How well do first-principles methods describe Na4Zr2Si3O12 (R-3c)?

### Volume
| source | value | notes |
|---|---|---|
| DFT (r2SCAN) | 12.86 Å³/atom | calculated |
| lab | 12.87 Å³/atom | diffraction |
| lab | 12.56 Å³/atom | diffraction |

### Formation energy
| source | value | notes |
|---|---|---|
| DFT (r2SCAN) | -2.984 eV/atom | calculated |
| lab | -1519.3 kcal/mol, or -3.1373 eV/atom | formation enthalpy, 298 K |